r²SCAN+rVV10 predicts that YBi₂O₄Cl (No. 123) has a theoretical band gap of 1.80 eV. Measurements on YBi2O4Cl (P4/mmm) find a band gap of 2.5 eV (powder, diffuse reflectance). G0W0 with spin-orbit coupling predicts that Na2SeO4 (Cmcm) has a theoretical band gap of 7.46 eV. HSE06 predicts that CaAs₂O₆ (No. 62) has a theoretical band gap of 3.49 eV. HSE06+D3 gives InSeCl (indium selenide chloride) (No. 58) a theoretical band gap of 2.73 eV. HSE06 gives DyInI₃Br (No. 14) (remark: 4f levels left out) a theoretical band gap of 3.38 eV. r²SCAN+rVV10 gives AgInSi₂Sb₄ (No. 121) a theoretical band gap of 0.00 eV. HSE06 gives ScSnSbO₆ (No. 65) a theoretical band gap of 3.15 eV. HSE06 gives Na3AgGeTe4 (P-43n) a theoretical band gap of 1.51 eV. HSE06 gives Hf4TiSnC4 (P63mc) a theoretical band gap of 0.00 eV. HSE06 gives AgZnAuSiTe4 (I-4) a theoretical band gap of 1.16 eV. r2SCAN gives NiGe (P6/mmm) a theoretical band gap of 0.00 eV. r²SCAN+rVV10 predicts that Cs₄Te₃SeS₂ (No. 1) has a theoretical band gap of 1.16 eV. r2SCAN predicts that Sc2Ir5Ge (Pbam) has a theoretical band gap of 0.00 eV. r²SCAN+rVV10 gives GaAl₄P₅ (No. 160) a theoretical band gap of 1.79 eV. r2SCAN predicts that Na₂Pd₅P₃ (No. 15) has a theoretical band gap of 0.00 eV. HSEsol gives GdAu₃O₆ (No. 15) a theoretical band gap of 3.01 eV.